Computed values

Within rVV10, BiSe₂ [P1̄] (remark: without LO-TO splitting) is found to have a highest Γ-point phonon frequency of 226 cm⁻¹.
Within DFT (PBEsol), SbP₃ [R3] (remark: without LO-TO splitting) is found to have a highest Γ-point phonon frequency of 392 cm⁻¹.
Within PET-OMAD-S+D3(BJ) (machine-learned potential), ordered Mg₀.₂₅Cd₀.₂₅Hg₀.₅Se [I4̄2m] (+0.8% uniaxial strain parallel to [100]) (remark: without LO-TO splitting) is found to have a highest Γ-point phonon frequency of 289 cm⁻¹.
Within HSE06 hybrid DFT, Mn₂InSn [P4/mmm] (remark: not the ground state; doubtful; without LO-TO splitting) is found to have a highest Γ-point phonon frequency of 163 cm⁻¹.
CrB-type ScSi (pressurized to 5 GPa) was studied in HSEsol (remark: without LO-TO splitting), where its highest Γ-point phonon frequency equals 436 cm⁻¹.
Within DFT-LDA, ordered Sr₃Si₀.₅Ge₀.₅O [Imm2] (pressurized to 2 GPa) (remark: without LO-TO splitting) is found to have a highest Γ-point phonon frequency of 383 cm⁻¹.
Within r2SCAN meta-GGA, ScSbO₄ [Cmmm] (-0.8% uniaxial strain parallel to [010]) (remark: without LO-TO splitting) is found to have a highest Γ-point phonon frequency of 782 cm⁻¹.
chalcopyrite AgAlSe₂ was studied in PET-OMat-S (machine-learned potential) (remark: without LO-TO splitting), where its highest Γ-point phonon frequency equals 343 cm⁻¹.
Within DFT (PBEsol), SrMgAl3 [I-4m2] (remark: without LO-TO splitting) is found to have a highest Γ-point phonon frequency of 355 cm⁻¹.
Within DFT (PBEsol), Au₃Ag₂ [C2/m] (pressurized to 8 GPa) (remark: without LO-TO splitting) is found to have a highest Γ-point phonon frequency of 181 cm⁻¹.
CaMoO₄ [P2₁/c] was studied in r2SCAN meta-GGA (remark: without LO-TO splitting), where its highest Γ-point phonon frequency equals 974 cm⁻¹. As measured, CaMoO4 (I41/a) has a highest zone-centre phonon of 879 cm⁻¹ (spontaneous Raman).
RbAgAu₂Se₂ [C2/m] was studied in r2SCAN meta-GGA (remark: without LO-TO splitting), where its highest Γ-point phonon frequency equals 248 cm⁻¹.
Within DFT (PBEsol), Zn3Se2Te [P3m1] (remark: without LO-TO splitting) is found to have a highest Γ-point phonon frequency of 227 cm⁻¹.
As₃GaN₄ [P3m1] was studied in MACE-MPA-0 (machine-learned potential) (remark: without LO-TO splitting), where its highest Γ-point phonon frequency equals 525 cm⁻¹.
Within r2SCAN meta-GGA, K₂ZnGeCl₆ [R3] ((101̄0) biaxial strain, ε∥ = +3%, ε⊥ = 0) (remark: without LO-TO splitting) is found to have a highest Γ-point phonon frequency of 346 cm⁻¹.
Within GFN1-xTB (tight binding), ordered Ga₀.₂₅Al₀.₇₅As [P3̄m1] (remark: doubtful: it relaxed to a cell whose proportions differ from the given one's by over 8%; without LO-TO splitting) is found to have a highest Γ-point phonon frequency of 268 cm⁻¹.
Within r2SCAN meta-GGA, LiHSe [Ama2] (remark: without LO-TO splitting) is found to have a highest Γ-point phonon frequency of 2379 cm⁻¹.
ordered Ta₀.₅Nb₀.₅Co₂Al₃ [I4/mmm] (+1% (100) biaxial strain) was studied in PET-OMAD-S (machine-learned potential) (remark: without LO-TO splitting), where its highest Γ-point phonon frequency equals 381 cm⁻¹.
NbAsS [Immm] (+3% uniaxial strain along [001]) was studied in rev-vdW-DF2 (remark: without LO-TO splitting), where its highest Γ-point phonon frequency equals 306 cm⁻¹.
ZrSi2O6 [P-31m] was studied in r2SCAN meta-GGA (remark: without LO-TO splitting), where its highest Γ-point phonon frequency equals 834 cm⁻¹.
C2BiO3 [C2/m] (-2.4% biaxial strain in the (100) plane) was studied in MACE-MPA-0+D3(BJ) (machine-learned potential) (remark: without LO-TO splitting), where its highest Γ-point phonon frequency equals 1761 cm⁻¹.
Y2LuAlS6 [R3] was studied in r2SCAN+D3(BJ) (remark: without LO-TO splitting), where its highest Γ-point phonon frequency equals 351 cm⁻¹.
Y2TeSe3 [P-4m2] was studied in SevenNet-0 (machine-learned potential) (remark: without LO-TO splitting), where its highest Γ-point phonon frequency equals 149 cm⁻¹.
RbInSbH [P3m1] (on the lattice of RbGaSbH) was studied in DFT (PBEsol) (remark: without LO-TO splitting), where its highest Γ-point phonon frequency equals 1469 cm⁻¹.